Formula	Space group	Case	Method	Cell volume per atom [Å³/atom]	observed
Rb₄NaAgLi₂Te₄	I4̄2m	-	DFT (PBEsol)	32.7	-
C₄N₅S₃	P1̄	-1% [010] uniaxial strain	HSE06+D3(BJ)	13.5	unstrained C4N5S3 (P-1): volume 13.91 Å³/atom (293 K, diffraction)
LaPt₂Ge₂	I4/mmm	-	PET-OMat-S (machine-learned potential)	20.0	-
TaNi4	I4/m	-	EAM (force field)	11.7	-
YSc₃In₂N₆	Amm2	-2.4% (001) biaxial strain	DFT (PBEsol)	11.9	-
NiAg₇	I4/mmm	-	EAM (force field)	16.5	-
Mn3Ag5	P2/m	-	DFT (PBEsol)	15.7	-
Au2In	P63/mmc	-	DFT (PBEsol)	18.6	-
Bi₃AsS₃	P2₁/m	-	DFT (PBEsol)	26.4	-
fcc Ar	Fm-3m	-	vdW-DF3-opt2	35.6	-
YbMnIn₅	P4/mmm	-	LAK	25.9	-
HfVSe4	P21/m	spins ferromagnetic	rev-vdW-DF2	22.5	-
SnGeC4	P3m1	-	DFT-LDA	10.5	-
V₄TiC₅	R3̄m	-	DFT (PBEsol)	8.9	-
Cu₄ZnHgGe₂S₂Se₆	Cm	-	SevenNet-l3i5+D3(BJ) (machine-learned potential)	21.4	-
ScAgTiSe₄	Imma	-	DFT (PBEsol)	23.0	-